Computed values

Crystal & Space group & Case & Theory & Remark & Result & lab value \\
\hline
rhombohedral Pb₂SnTiO₆ & R3m & - & r2SCAN & - & formation energy -2.1 eV per atom & - \\
hexagonal Sn₆SiO₈ & P6₃mc & - & SevenNet-l3i5 (machine-learned potential) & - & formation energy -1.6 eV per atom & - \\
hcp Mg & P6₃/mmc & initial structure: hcp & EAM (force field) & - & bulk modulus 37 GPa & bulk modulus = 35.4 GPa (isothermal) \\
orthorhombic Be₃ZnO₄ & Amm2 & +1.5% uniaxial strain parallel to [010] & r2SCAN & - & calculated smallest direct gap 4.068 eV & - \\
ReWMoO9 & P2/m & - & PBE & - & density of states within about 0.4 eV of the Fermi level 0.129 states/eV per atom & - \\
cubic Cd₃GaC & Pm-3m & - & PBE & - & bulk modulus 57 GPa & - \\
rock-salt TiC & Fm-3m & - & SCAN & - & volume 10 Å³ per atom & volume = 10.13 Å³/atom (diffraction) \\
tetragonal NaFeNb₂O₆ & P4/mmm & pressure: 5 GPa & PBEsol & doubtful: the cells may be in different spin or electronic states, so their differences needn't come from the stated change & density of states within about 0.2 eV of the Fermi level 0.609 states/eV per atom; spin polarisation near the Fermi level -74.88 %; largest spin moment on one atom 3.401 μB & - \\
fluorite-type CoSi₂ & Fm-3m & pressure: 10 GPa & PBE & - & volume 12 Å³ per atom & CoSi2 (Fm-3m) at ambient pressure: volume = 12.87 Å³/atom (diffraction) \\
MnNiF4 & Cmmm & -0.8% uniaxial strain along [100] & PBEsol & - & lattice constant a 6.644 Å; lattice constant b 6.743 Å; lattice constant c 3.169 Å; density 4.435 g/cm³; mean distance to the nearest neighbour 2.019 Å; shortest distance from Ni to its first shell of neighbours 1.999 Å & - \\
hexagonal BiBr₃ & P6₃22 & biaxial ε∥ = -4.5%, (0001) plane & r2SCAN+D3(BJ) & - & strain normal to the (0001) plane 5.255 % & - \\
VCuO4 & Imma & +3% uniaxial strain along [001] & PBE & - & volume 12 Å³ per atom & - \\
orthorhombic ordered Ta₀.₅Nb₀.₅N & Pmm2 & - & PBE & - & density of states within about 0.2 eV of the Fermi level 0.060 states/eV per atom & - \\
α-PbO & - & - & r2SCAN+rVV10 & - & electron effective mass 0.32 electron masses & - \\
cubic RbI & Fm-3m & at the lattice parameters of KI & GW (G0W0@LDA) & - & calculated smallest direct gap 6.083 eV & unstrained RbI (rocksalt, Fm-3m): band gap = 6.1 eV \\
rhombohedral ordered K₀.₅Li₀.₅NbO₃ & R3m & biaxial ε∥ = -1.6%, (0001) plane & SCAN & - & volume 15 Å³ per atom & - \\